DFT results

| formula | space group | functional | result |
|---|---|---|---|
| La3SmAl2 | Pmc2_1 | the Hubbard-I limit (on PBEsol, with multiplets scaled to measurement) | f ion's valence in the Hubbard-I limit 3; energy to bring an electron from the filled bands into the f shell, in the Hubbard-I limit 0.7 eV |
| YMnBe | P6_3/mmc | r²SCAN | formation energy 0.0 eV per atom |
| Sc3SbS6 | R3 | r²SCAN+rVV10 | calculated least direct gap 1.58 eV |
| RbSrCl3 | Pm-3m | r²SCAN0 | formation energy -2.6 eV per atom |